DFT results

With r2SCAN, we obtain for AlGa$_{7}$As$_{8}$ (F$\bar{4}$3m, #216) a volume of 22.8 Å³/atom. With r2SCAN, we obtain for CaRu2O6 (P-31m) a volume of 12.7 Å³/atom. Calculations on Ti$_{4}$C$_{3}$N (I$\bar{4}$3m, #217) (non-spin-polarized) with r2SCAN yield a volume of 10.0 Å³/atom. Calculations on GaZnTi$_{6}$ (Pm$\bar{3}$, #200) with r2SCAN yield a volume of 16.0 Å³/atom. In experiments on FeCaSi2O6 (C2/c), the volume is 11.35 Å³/atom (diffraction). With r2SCAN+U, we obtain for hedenbergite (FeCaSi$_{2}$O$_{6}$) a volume of 11.3 Å³/atom. With r2SCAN+rVV10, we obtain for Al$_{3}$ScN$_{4}$ (Amm2, #38) a volume of 11.4 Å³/atom. Calculations on Sr2CuVO3S (P4/nmm) with r2SCAN yield a volume of 14.7 Å³/atom. When Cu3Ti2 (I4/mmm) is measured, the volume is 13.77 Å³/atom (diffraction). Calculations on Cu$_{3}$Ti$_{2}$ (I4/mmm, #139) with r2SCAN yield a volume of 13.6 Å³/atom. Experiment gives VCu2RbS4 (Ama2) a volume of 22.71 Å³/atom (293 K, diffraction). With r2SCAN, we obtain for VCu$_{2}$RbS$_{4}$ (Ama2, #40) a volume of 22.9 Å³/atom. Calculations on Tm$_{4}$AsS$_{3}$ (Pm$\bar{3}$m, #221) with r2SCAN+rVV10 yield a volume of 20.5 Å³/atom. With r2SCAN, we obtain for Ti$_{4}$GaN$_{3}$H$_{2}$ (P6$_{3}$/mmc, #194) (non-spin-polarized) a volume of 9.2 Å³/atom. With r2SCAN+rVV10, we obtain for Mg5Te4Se (P3m1) a volume of 31.9 Å³/atom. With r2SCAN, we obtain for MgCu24Al7 (Imm2) a volume of 12.2 Å³/atom. Calculations on LiNi3O4 (Pm-3m) with r2SCAN+U yield a volume of 8.6 Å³/atom. Measurements on TeO3 (R-3c) find a volume of 11.35 Å³/atom (diffraction). With HSE06, we obtain for beta-TeO$_{3}$ (non-spin-polarized) a volume of 11.5 Å³/atom. With r2SCAN, we obtain for Al$_{6}$YPr (P$\bar{6}$m2, #187) a volume of 20.6 Å³/atom.